First-principles data

According to PBEsol, strontium selenide in Fm3̄m (lattice fixed to that of CaSe) has a static permittivity of 10.
At the PBE level, SnSi3Ge4 in R3m (-2.25% biaxial strain in the (0001) plane) shows a strain normal to the (0001) plane of 1.032 %.
According to vdW-DF2, YRuBi in F4̄3m has an elastic constant C44 of 22.99 GPa, a Poisson's ratio (Hill average) of 0.338, a longitudinal speed of sound in a polycrystal of 3.623 km/s, a transverse speed of sound in a polycrystal of 1.794 km/s and an elastic Debye temperature of 199.4 K.
According to PBEsol, CdVO₃ in P4mm has an energy of formation of -1.7 eV/atom.
According to PBEsol, ordered In₀.₅Ga₀.₅N in P3m1 (-1.5% strain applied along the [112̄0] axis) has a calculated smallest direct gap of 0.248 eV. As measured, In0.5Ga0.5N (alloy, wurtzite, P63mc) has a band gap of 1.75 eV (film, 295 K, optical absorption).
At the PBE+D3(BJ) level, tetragonal tin monoxide shows a lattice constant a of 3.838 Å, a lattice constant c of 4.760 Å, a density of 6.383 g/cm³ and a mean distance to the nearest neighbour of 2.241 Å. In experiments on SnO (P4/nmm), a = 3.79, c = 4.83 Å (romarchite) and the density is 6.25 g/cm³ (tetragonal, PbO (red) type).
At the SevenNet-0 (machine-learned potential) level, IrCoNi₂Si₈ in Cm shows a shear modulus (Hill average) of 11.55 GPa and a Young's modulus (Hill average) of 33.85 GPa.
At the WC level, BaHfO₂S in P4/mmm shows a calculated smallest direct gap of 2.344 eV.
At the MACE-MPA-0 (machine-learned potential) level, Ru4Co3Ni in P4/mmm shows an energy of formation of 0.3 eV/atom.
At the PBEsol level, ordered GeSe₀.₃₇₅Te₀.₆₂₅ in Cm ((001) biaxial strain, ε = -1.5%) shows an energy relative to the unstrained cell of 2.488 meV/atom and a mean in-plane stress, positive in tension of -0.594 GPa.
At the PBEsol level, PdNi₃GeSi₃ in Pm ((100) biaxial strain, ε = -1.5%) shows a lattice constant a of 5.383 Å, a lattice constant b of 3.320 Å, a lattice constant c of 5.672 Å, a density of 7.197 g/cm³, a mean distance to the nearest neighbour of 2.309 Å and a shortest distance from Ge to its first shell of neighbours of 2.289 Å.
According to CHGNet 0.3.0 (machine-learned potential), tetragonal PbVO₃ ((001) biaxial strain, ε = +2.25%) (remark: doubtful: it relaxed to a cell whose proportions differ from the given one's by over 8%) has a volume of 15 Å³/atom. As measured, unstrained PbVO3 (P4mm) has a volume of 13.45 Å³/atom (90 K, diffraction).
At the PET-OMAD-S (machine-learned potential) level, Tl5AlBi6 in I4/mmm shows a bulk modulus of 45 GPa.
According to PBE, LaFeTe₃ in Pm3̄m has a volume of 29 Å³/atom.
According to PBEsol, Be₃ZnO₄ in Amm2 (+2.25% strain applied along the [010] axis) has a hole mass (harmonic mean over directions) of 1.293 m_e.
At the PBE+D3(BJ) level, SbSeS in C2/m (at 1.5 GPa) shows a lattice constant a of 15.73 Å, a lattice constant b of 3.945 Å, a lattice constant c of 11.11 Å, a density of 5.574 g/cm³, a mean distance to the nearest neighbour of 2.465 Å and a shortest distance from Se to its first shell of neighbours of 2.386 Å.
According to HSE06@PBE, InAlO₃ in R3c (+2.25% biaxial strain in (0001), no Poisson relaxation) has a calculated smallest direct gap of 3.733 eV.
According to PBE, PdFe3 in Fm-3m has a net moment of 2.2 μB/atom.
According to SCAN, KAlZr₂O₆ in Amm2 has a volume of 18 Å³/atom.
According to MACE-MPA-0 (machine-learned potential), Ag6InSn in P4/mmm has a bulk modulus of 67 GPa.
At the PBEsol level, YScGaN3 in I4mm shows a calculated band gap of 0.6 eV.
At the r2SCAN level, ordered Si₀.₅Ge₀.₅O₂ in P1 (pressure: 4 GPa) shows a hole mass (harmonic mean over directions) of 2.336 m_e.
At the HSEsol level, HfZrCrN₃ in P3m1 shows a largest spin moment on one atom of 2.706 μB.
According to PBE, HfPtSi₂ in Pmn2₁ ((001) biaxial strain, ε = -2.4%) has a longest distance from Pt to its first shell of neighbours of 2.751 Å and a strain normal to the (001) plane of 2.936 %.